Computed values

PdNi$_3$GeSi in Pmma, #51 by PBE => average volume per atom 12.6 Å^3/atom
MnPS$_3$ (manganese thiophosphate) in C2/m, #12 by LDA+U => highest spin moment of any atom 4.341 μB; vs experiment: ordered moment 4.43 μB (for Mn, by neutron diffraction)
Mg6LaAg in Amm2, at 1.5 GPa by PW91 => calculated E$_{gap}$ 0.00 eV
TaWS$_3$Se in P3m1, #156 by PBE+D3(BJ) => average volume per atom 18.7 Å^3/atom
Hf$_2$P$_2$S in P$\bar{3}$m1, #164 by PBEsol => frequency of the lowest Γ-point optical mode (negative values denote imaginary frequencies) -35.96 cm^-1
lutetium scandium silicide (Lu$_2$Sc$_2$Si$_3$) in P$\bar{6}$m2, #187, at 6 GPa by PW91 => calculated E$_{gap}$ 0.00 eV
BaPd5 in P6/mmm by PET-MAD-S 1.6 (machine-learned potential) => average volume per atom 19.3 Å^3/atom
intermetallic W$_2$PtNi in Pmmm, #47 by PBE => compression modulus 274 GPa
cubic strontium titanium oxide, +0.5% uniaxial strain along [111] by SevenNet-l3i5 (machine-learned potential) => frequency of the lowest Γ-point optical mode (negative values denote imaginary frequencies) -130.9 cm^-1
gallium aluminum arsenide (Ga$_6$AlAs$_7$) in R3m, #160 by PBEsol => hole effective mass (harmonic mean over directions) 0.087 m_0
scandium lead tantalum oxide (ScPb$_2$TaO$_6$) in Amm2, #38, +0.5% uniaxial strain along [001] by MACE-MPA-0 (machine-learned potential) => frequency of the lowest Γ-point optical mode (negative values denote imaginary frequencies) 40.01 cm^-1
Ni$_8$GeSi$_3$ in Imm2, #44, at 2 GPa by PBEsol => a-axis lattice constant 3.885 angstrom, b-axis length 9.844 angstrom, c-axis length 6.736 angstrom, crystal density 8.076 g cm⁻³, mean nearest-neighbour (NN) spacing 2.305 angstrom, d$_{min}$(Ni–first shell) 2.215 angstrom
Co$_4$CdB$_4$Pb in Cmmm, #65 by PET-OMat-S (machine-learned potential) (remark: without LO-TO splitting) => maximum zone-center phonon frequency (no LO-TO splitting) 896 cm^-1
potassium magnesium arsenide (KMgAs) in P4/nmm, #129 by PET-OMAD-S (machine-learned potential) (remark: without LO-TO splitting) => maximum zone-center phonon frequency (no LO-TO splitting) 292 cm^-1
Pd3Ni3Mn2N2 in P4mm, on the lattice of Pd3Ni3Zn2N2 by r2SCAN => net spin moment 1.03 μB per atom
yttrium scandium gallium nitride (YSc$_4$GaN$_6$) in C2, #5 by PBE (remark: without LO-TO splitting) => maximum zone-center phonon frequency (no LO-TO splitting) 623 cm^-1